Within DFT (r2SCAN), ScZr$_2$CS$_2$ (R$\bar{3}$m) is found to have a formation enthalpy of -1.70 eV/atom.
YTeI (C2/m) (gap: HSE06, wavelength: 589, thickness: 500) was studied in r2SCAN+D4 with independent particles and HSE06's gap, where its IPA optical dielectric constant equals 6.11.
the lithium strontium titanium oxide Li$_2$SrTiO$_4$ (P3$_1$21) was studied in hybrid DFT (HSE06), where its magnetic moment equals 0.00 μB per atom.
Within r2SCAN+U, Rh2O3 (R-3c) is found to have a shear modulus G of 112 GPa and an E-modulus of 293 GPa.
Within DFT (PBE), Mn5Pd13Ge2 (Amm2) is found to have an average volume per atom of 15.1 Å³/atom.
CaMnPH (P4/nmm) was studied in r2SCAN+rVV10, where its calculated band-gap energy equals 0.50 eV.
MnNb$_2$TeS$_3$ (Pc) was studied in r2SCAN+rVV10, where its current spin polarization along the optimal direction equals 0.0 %, its max. AM spin splitting equals 0.00 eV, its avg. altermagnetic splitting ΔE$_{avg}$ equals 0.000 eV and its E(lowest non-altermagnetic order) − E(lowest altermagnetic order) equals -2.7 meV per magnetic atom.
Within DFT (r2SCAN), the nickel iron selenide Ni$_2$FeSe$_2$ (C2) is found to have an average volume per atom of 15.6 Å³/atom.
BaNiSiP$_2$ (I$\bar{4}$m2) was studied in HSE06 with spin-orbit coupling, where its calculated band-gap energy equals 0.00 eV.
Within DFT (PBE), sodium ferrite (NaFeO$_2$) (Pna2$_1$) is found to have a formation enthalpy of -1.53 eV/atom. When it is measured, the formation enthalpy is -698.3 kJ/mol (orthorhombic, 298 K).
Within the Hubbard-I limit (on PBEsol, with multiplets scaled to measurement), Sm2Bi (P-62m) is found to have a 4f electron-addition energy relative to the Fermi level of 0.40 eV and a Hubbard-I lanthanide valency of 3.
Within r2SCAN+U, orthorhombic bismuth chromite is found to have a D$_{calc}$ of 8.80 g/cm^3 and a formation energy with respect to competing phases of 19 meV per atom. Experiment gives BiCrO3 (perovskite, C2/c) a density of 8.715 g/cm³ (from unit-cell volume).
Within DFT (PBE), intermetallic BaCa$_3$Cu (Cmcm) is found to have a D$_{calc}$ of 2.73 g/cm^3, a cohesive energy of 2.28 eV/atom and a total DOS at the Fermi energy of 0.84 per eV per atom.
FeTiF6 (R-3) was studied in DFT (r2SCAN), where its D$_{calc}$ equals 3.31 g/cm^3, its formation energy with respect to competing phases equals -59 meV per atom and its cohesive energy equals 5.04 eV/atom.
intermetallic Nb$_2$Mn$_3$Ga (P6$_3$/mmc) was studied in DFT (PBE), where its D$_{calc}$ equals 8.37 g/cm^3, its formation energy with respect to competing phases equals 1 meV per atom, its cohesive energy equals 4.92 eV/atom and its total DOS at the Fermi energy equals 0.96 per eV per atom.
Within r2SCAN+U, Cs$_2$Cr$_2$OF$_5$ (Fmm2) is found to have a calculated smallest direct band-gap energy E$_g$,dir of 2.33 eV.